First-principles data

## Pt4NiCu5 (P4/mmm), +1% biaxial strain in the (001) plane
PET-OMat-S (machine-learned potential) results
volume per atom: 13.3 Å^3/atom

## Ti5IrGa2 (I4/mmm)
MACE-MPA-0 (machine-learned potential) results
bulk elastic modulus: 130 GPa

## orthorhombic La2CuO4, -3% biaxial strain in the (001) plane
r²SCAN results
lattice parameter a: 5.152 Å
unit cell dimension b: 12.73 Å
lattice parameter c: 5.679 Å
theoretical density: 7.229 g cm⁻³
nearest-neighbor distance averaged over all atoms: 2.134 Å
shortest bond length from La to its first coordination sphere: 2.293 Å
measured: La2CuO4 (distorted K2NiF4 type, Cmce): a = 3.807, c = 13.17 Å (pseudo-tetragonal cell, on the paper's own axes); unstrained La2CuO4 (Cmce): density 7.03 g/cm³ (single crystal, annealed in N2)

## Ti4CoNi3 (Cm), Cm order with 50% unlike pairs
r²SCAN results
lattice parameter a: 5.716 Å
unit cell dimension b: 8.055 Å
lattice parameter c: 4.998 Å
theoretical density: 6.636 g cm⁻³
nearest-neighbor distance averaged over all atoms: 2.496 Å

## TaPdCuIn (F-43m)
HSE06 results
electronic DOS in a window of about ±0.2 eV centered on the Fermi energy: 0.373 states/eV per atom
avg. Fermi velocity v_F: 5.822 10⁵ m/s

## C3H9In (P42/n)
vdW-DF-cx results
theoretical smallest direct gap: 3.806 eV

## Sr4AuAg3 (Pmm2), on the lattice of Sr4AuZn3
PBEsol results
θ_D from the mean sound velocity: 176.7 K

## L10 NiPt (P4/mmm), +2.4% biaxial strain in the (100) plane
LDA results
net spin moment: 0.34 Bohr magnetons per atom
measured: unstrained Ni0.5Pt0.5 (alloy, Fm-3m): saturation moment per atom 0.22 μB (average moment per atom)

## ZrNiZnSi2 (I-4m2)
SevenNet-0 (machine-learned potential) results
elastic modulus C44: 53.10 GPa
isotropic Poisson ratio (VRH): 0.378
longitudinal wave speed c_L in a polycrystal: 6.040 km/s
isotropic aggregate V_S: 2.672 km/s
θ_D from the mean sound velocity: 366.3 K

## SrZnSn (P-6m2), on the lattice of SrAgSn
HSE06 results
theoretical energy band gap: 0.00 eV

## C4H5N3Se5 (P-1)
rVV10 results
hole conductivity effective mass (directional harmonic mean): 1.247 m_e

## Pu4As3P (Pm-3m), +0.5% biaxial strain in the (001) plane
MGGAC results
net spin moment: 2.46 Bohr magnetons per atom

## Sc5BiSe4 (Immm), -0.5% biaxial strain in the (001) plane
PBEsol results
volume per atom: 20.8 Å^3/atom

## ZrInAl2 (P4/mmm)
HSE06 results
bulk elastic modulus: 98 GPa

## simple cubic Bi
PBEsol results
electronic DOS in a window of about ±0.2 eV centered on the Fermi energy: 0.550 states/eV per atom
avg. Fermi velocity v_F: 16.94 10⁵ m/s

## MgZnSiO4 (Cm)
MACE-MPA-0+D3(BJ) (machine-learned potential) results
volume per atom: 10.3 Å^3/atom